Computed values

formula & symmetry & method & average volume per atom [Å3/atom] & experimental value \\
\hline
rhombohedral MnTe6O13 & R-3 & r²SCAN+U & 14.8 & volume 14.57 Å³/atom (298 K, diffraction) \\
trigonal cesium silver calcium bromide Cs3Ag2CaBr9 & P-3m1 & r²SCAN+rVV10 & 32.8 & - \\
trigonal sodium thallium nickel chloride NaTlNiCl6 & P-31c & r²SCAN+U+rVV10 & 23.8 & - \\
monoclinic cobalt tantalum selenide CoTaSe2 & P21/c & r²SCAN+rVV10 & 19.4 & - \\
Na2Sr2USe6 & C2/m & r²SCAN+rVV10 & 29.1 & - \\
BaMnSnSe4 & Fdd2 & r²SCAN+rVV10 & 30.4 & volume 30.43 Å³/atom (298 K, diffraction) \\
trigonal thallium silver technetium chloride TlAgTcCl6 & P-31c & r²SCAN+rVV10 & 27.9 & - \\
cubic Sc-Rh-Zn compound ScRhZn4 & F-43m & DFT-r2SCAN & 14.3 & - \\
tetragonal rubidium potassium manganese sulfide RbK2MnS4 & I-42m & r²SCAN+rVV10 & 30.5 & - \\
cubic Sc-Ni-Bi compound ScNi4Bi & F-43m & DFT-r2SCAN & 14.0 & - \\
Zr2TiNi2Pd2As4 & Pm & DFT-r2SCAN & 16.5 & - \\
cubic Hf-Ti-Zn compound HfTiZn2 & Fm-3m & DFT-r2SCAN & 16.5 & - \\